- hexagonal ordered W0.5Mo0.5Ru3 (P-6m2), ε_[1-100] = -2.25%, uniaxial: PET-OMAD-S (machine-learned potential) strain energy Es 8.308 meV per atom, σ (uniaxial, tension positive) -8.899 GPa
- rhombohedral ordered CdSe0.5Te0.5 (R3m): SevenNet-l3i5 (machine-learned potential) (remark: without LO-TO splitting) highest optical phonon frequency at Γ 164 1/cm
- WMo2CrN4 (P-3m1): DFT (LDA) E_form -0.8 eV per atom
- TlGaSSe, two-dimensional structure: DFT (LDA) (remark: doubtful) CBM depth below vacuum 5.3 eV
- tetragonal BaNiAuGa2 (P4/nmm): DFT-PBE largest atomic spin magnetic moment 0.000 μ_B
- NaLiPd6 (C2/m): DFT-PBEsol calculated band gap 0.0 eV
- WC-type TaC (P-6m2): DFT (LDA) bulk modulus B0 324 GPa; vs measured: TaC (Fm-3m): bulk modulus = 330 GPa
- orthorhombic Al2GaAs3 (Imm2): GFN1-xTB (tight binding) mean atomic volume 22 Å3/atom
- CdS (P63/mmc): PBE+D3(BJ) mean atomic volume 20 Å3/atom; vs measured: CdS (F-43m): volume = 24.81 Å³/atom (diffraction)
- orthorhombic YRe2SiC (Cmcm), +2% equibiaxial strain in (001): DFT-PBE unit-cell parameter a 4.025 Å, cell length b 11.11 Å, lattice parameter c 7.139 Å, density 10.43 g/cm3, average distance from each atom to its closest neighbor 2.217 Å, d_min(Re–first shell) 1.957 Å
- GeSiO4 (C2221), +2% uniaxial strain along [001], other dimensions held: DFT-PBEsol average distance from each atom to its closest neighbor 1.649 Å, d_min(O–first shell) 1.630 Å, longest O–X distance (X = first-shell neighbor) 1.742 Å
- triclinic ordered ScTa0.5Nb0.5O4 (P1): DFT-PBEsol E_form -3.2 eV per atom
- cubic BaB6 (Pm-3m): AM05 polycrystalline longitudinal elastic wave velocity vl 8.634 km/s, vt (polycrystal) 5.513 km/s, θD from elastic constants 812.9 K; vs measured: Debye temperature = 824 K
- CoNiO2 (R-3m), +0.75% uniaxial strain along [0001]: PET-OMat-S (machine-learned potential) mean atomic volume 10 Å3/atom
- O3-type NaCoO2, under uniaxial strain of +3% in the [1-100] direction, other dimensions fixed: DFT-PBEsol CBM effective mass 1.10 m_e
- orthorhombic AgBiSCl2 (Cmcm): r2SCAN+D3(BJ) reciprocal of the direction-averaged inverse hole effective mass 0.868 m_e